First-principles data

Q: What does DFT (r2SCAN) give for Zr2Nb2Cu [I4/mmm]?
A: The volume is 18.7 Å³ per atom.

Q: What does r2SCAN+rVV10 give for SnPtS2Se2 [C2/m]?
A: The volume is 23.3 Å³ per atom.

Task: estimate the DFT (r2SCAN) result for Cd2Zn2STe2Se [Pm].
Answer: volume 27.8 Å³ per atom

Task: estimate the hybrid DFT (HSE06) result for MgIn2TiO6 [R3].
Answer: volume 11.3 Å³ per atom

Q: What does hybrid DFT (HSE06) give for BaYNO [P4/mmm]?
A: The volume is 17.9 Å³ per atom.

Q: What does DFT-PBEsol give for YNi4Al [Cmmm]?
A: The volume is 13.6 Å³ per atom.

Task: estimate the MS0 result for Ca2MgAu [Cmmm].
Answer: volume 27.4 Å³ per atom

Task: estimate the MACE-MPA-0 (machine-learned potential) result for In2Ga5N4As3 [Cm].
Answer: volume 17.3 Å³ per atom

Task: estimate the DFT-PBEsol result for Rb2HfIBr5 [I4mm].
Answer: volume 34.8 Å³ per atom

Q: What does HSE06+D3 give for HfS2BrCl [P1]?
A: The volume is 25.5 Å³ per atom.

Task: estimate the hybrid DFT (HSE06) result for HfTi2N2 [Immm] (under an applied pressure of 2.5 GPa).
Answer: volume 12.1 Å³ per atom

Q: What does PET-OMat-S (machine-learned potential) give for L12 TaRh3 [Pm-3m]?
A: The volume is 14.7 Å³ per atom.
In the lab, it shows a volume of 14.38 Å³/atom (diffraction).

Task: estimate the TM result for indium orthovanadate [Cmcm] (remark: doubtful: the cell isn't fully relaxed).
Answer: volume 13.6 Å³ per atom
When it is measured, the volume is 13.53 Å³/atom (diffraction).

Q: What does rev-vdW-DF2 give for SnCGeSi5 [Pmm2]?
A: The volume is 19.4 Å³ per atom.

Task: estimate the hybrid DFT (HSE06) result for Cu2InGaTe4 [I-4].
Answer: volume 29.1 Å³ per atom

Q: What does HISS give for FeSi-type PtAl?
A: The volume is 14.3 Å³ per atom.